{"formula": "CaY2Zn2", "sg": "P4/mbm", "xc": "r2SCAN meta-GGA", "mean atoms-in-molecules (AIM) charge on Ca [e]": 1.17, "mean atoms-in-molecules (AIM) charge on Y [e]": 1.29, "mean atoms-in-molecules (AIM) charge on Zn [e]": -1.88}
{"formula": "orthorhombic Cs3Au2F", "sg": "Cmcm", "xc": "r2SCAN meta-GGA", "atomic volume [Å³/atom]": 39.8}
{"formula": "orthorhombic Cs2AgAlAs2", "sg": "Ibam", "xc": "r2SCAN+rVV10", "E_f [eV atom⁻¹]": -0.58}
{"formula": "LaRhSb", "sg": "I41md", "xc": "r2SCAN+rVV10", "remark": "metallic, and in good metals electrons carry most of the heat", "bulk modulus divided by modulus of rigidity": 3.57, "longitudinal speed of sound [km s⁻¹]": 4.13, "transverse sound velocity [km s⁻¹]": 1.87, "average elastic wave velocity v_m [km s⁻¹]": 2.10, "characteristic Debye temperature Θ [K]": 215, "amorphous limit of the lattice thermal conductivity [W/m·K]": 0.51, "experiment": "LaRhSb (orthorhombic TiNiSi-type, Pnma): Debye temperature = 252 K (calorimetric, heat capacity)"}
{"formula": "monoclinic C6H5Cl2NaO4S", "sg": "P21/c", "xc": "r2SCAN+rVV10", "conduction-band effective mass [m0]": 5.30}
{"formula": "hexagonal ScNb6Sn6", "sg": "P6/mmm", "xc": "r2SCAN meta-GGA", "5p-projected electron count per Sn site in the occupied bands": 2.7, "Sn 5p-band center vs. E_F (occupied states) [eV]": -2.83}
{"formula": "Ag2Cd3(P2O7)2", "sg": "P-1", "xc": "r2SCAN meta-GGA", "electron effective mass m_e* at 9° to [11−1] [m0]": 0.42, "CB effective mass m_e* at 26° from the a* direction [m0]": 0.45, "electron effective mass m_e* at 11° to [1−1−1] [m0]": 0.48}
{"formula": "cubic Tm3PbC", "sg": "Pm-3m", "xc": "r2SCAN meta-GGA", "Tm 5d projected DOS at the Fermi level (states/eV per Tm atom)": 0.63, "Pb 6s projected DOS at the Fermi level (states/eV per Pb atom)": 0.025, "Pb 6p projected DOS at the Fermi level (states/eV per Pb atom)": 0.049, "C 2p projected DOS at the Fermi level (states/eV per C atom)": 0.061}
{"formula": "C15H16Cl2N2Pd", "sg": "P-1", "xc": "r2SCAN+rVV10", "electron density-of-states effective mass [m0]": 8.2, "conduction-band effective DOS at room temperature [cm^-3]": 5.9e+20, "ΔE to next CB [eV]": 0.07, "m_h [m0]": 18, "valence band DOS mass [m0]": 13, "effective DOS N_v (T = 300 K) [cm^-3]": 1.1e+21}
{"formula": "orthorhombic BaAg2In3", "sg": "Cmcm", "xc": "r2SCAN meta-GGA", "unscreened free-electron (Drude) plasma energy [eV]": 2.72, "unscreened plasma energy (minimum over polarisation directions) [eV]": 1.89, "lowest bulk plasmon energy [eV]": 9.95, "plasmonic figure of merit −ε′/ε″ at 633 nm": 0.17, "solar absorptivity of the opaque material [%]": 37, "visible transmittance T_vis at a film thickness of 10 nm [%]": 18}
{"formula": "hexagonal UCo3B2", "sg": "P6/mmm", "xc": "r2SCAN meta-GGA", "J_s [T]": 0.30, "spin polarisation P(E_F) [%]": 17}
{"formula": "Ca3Pd3Ga8", "sg": "Immm", "xc": "r2SCAN meta-GGA", "second-order elastic constant C44 [GPa]": 44.4, "second-order elastic constant C55 [GPa]": 57.3, "second-order elastic constant C66 [GPa]": 41.4}
{"formula": "triclinic Nb(AsF6)F4", "sg": "P-1", "xc": "r2SCAN+rVV10", "second-order elastic constant C24 [GPa]": -0.2, "second-order elastic constant C25 [GPa]": 0.8, "second-order elastic constant C26 [GPa]": 0.8, "second-order elastic constant C34 [GPa]": 0.9, "second-order elastic constant C35 [GPa]": -0.4, "second-order elastic constant C36 [GPa]": -0.5}
{"formula": "monoclinic NaCaB5O9", "sg": "P21/c", "xc": "r2SCAN meta-GGA", "electron effective mass at 5° from the c axis [m0]": 0.54, "conduction-band effective mass along b [m0]": 0.69, "CB effective mass m_e* at 5° from the a* direction [m0]": 0.86}
{"formula": "rhombohedral Ba2MnMoO6", "sg": "R-3m", "xc": "r2SCAN+U", "average Bader volume per Ba atom [Å3]": 22.7, "average Bader volume per Mn atom [Å3]": 9.2, "average Bader volume per Mo atom [Å3]": 8.2, "average Bader volume per O atom [Å3]": 13.3}
{"formula": "monoclinic Na3Hg2IrO6", "sg": "C2/m", "xc": "r2SCAN meta-GGA", "Hg 5d projected DOS at the Fermi level (states/eV per Hg atom)": 0.005, "Ir 5d projected DOS at the Fermi level (states/eV per Ir atom)": 0.25, "O 2p projected DOS at the Fermi level (states/eV per O atom)": 0.035}
{"formula": "tetragonal Sc2MnIr3Si4", "sg": "P-4m2", "xc": "r2SCAN meta-GGA", "Mn-site μ_spin magnitude (incl. SOC) [Bohr magnetons]": 3.16}
{"formula": "K4ZnF6", "sg": "R-3c", "xc": "r2SCAN shifted to the HSE06 gap", "refractive index n (λ → ∞)": 1.42, "high-frequency relative permittivity": 2.01, "RI at 589 nm": 1.42, "birefringence Δn at long wavelengths": 0.005, "birefringence at 589 nm": 0.005, "Abbe number V_d": 100}
{"formula": "CoSn2V3(PO4)6", "sg": "P1", "xc": "r2SCAN+U", "3d-projected electron count per Co site in the occupied bands": 7.2, "normalized first moment of the occupied Co 3d projected density of states about the VBM [eV]": -2.42, "5s-projected electron count per Sn site in the occupied bands": 1.8, "normalized first moment of the occupied Sn 5s projected density of states about the VBM [eV]": -3.70, "5p-projected electron count per Sn site in the occupied bands": 0.9, "normalized first moment of the occupied Sn 5p projected density of states about the VBM [eV]": -3.87}
{"formula": "β-KBiP2Se6", "xc": "HSE06 hybrid DFT", "theoretical energy band gap [eV]": 2.52}
{"formula": "orthorhombic AgCoPtO4", "sg": "Imma", "xc": "r2SCAN+U", "effective hole mass parallel to b [m0]": 3.0, "a-axis hole effective mass [m0]": 6.6}
{"formula": "monoclinic Hf3NiPd3As4", "sg": "Pm", "xc": "r2SCAN meta-GGA", "4s-projected electron count per As site in the occupied bands": 1.5, "As 4s-band center vs. E_F (occupied states) [eV]": -12.21, "4p-projected electron count per As site in the occupied bands": 3.7, "As 4p-band center vs. E_F (occupied states) [eV]": -4.32}
{"formula": "trigonal NaLiIrCl6", "sg": "P-31c", "xc": "r2SCAN meta-GGA", "5d-projected electron count per Ir site in the occupied bands": 7.1, "Ir 5d-band center vs. E_F (occupied states) [eV]": -3.07, "3p-projected electron count per Cl site in the occupied bands": 5.4, "Cl 3p-band center vs. E_F (occupied states) [eV]": -2.62}
{"formula": "rhombohedral AgInS2", "sg": "R-3m", "xc": "r2SCAN meta-GGA", "E_f [eV atom⁻¹]": -0.53}